First-principles data

crystal & space group & case & theory & remark & atomic volume [Å3/atom] & experiment \\
\hline
Sc2IrRuCo4C2 & I4/mmm & - & r2SCAN & - & 12.1 & - \\
ZrMnZn3Hg & R3m & under uniaxial strain of +0.8% in the [0001] direction & PET-OMat-S (machine-learned potential) & - & 17.2 & - \\
dizirconium silicide (Zr2Si) & P4/nmm & - & PBEsol & - & 19.1 & Zr2Si (I4/mcm): volume 19.39 Å³/atom (diffraction) \\
Y2AuPd3 & P4mm & +0.5% uniaxial strain along [100] & r2SCAN & - & 19.6 & - \\
rock salt lead monotelluride & Fm-3m & - & LDA & - & 32.2 & volume 33.61 Å³/atom (298 K, diffraction) \\
Y4Al5Zn & Amm2 & +0.5% uniaxial strain along [100] & r2SCAN & - & 22.4 & - \\
AsCl3 & R-3 & at 6 GPa & LDA & doubtful: it relaxed to a cell whose proportions differ from the given one's by over 8% & 20.2 & - \\
ScAgSe2 & P-3m1 & - & PBEsol & - & 20.8 & - \\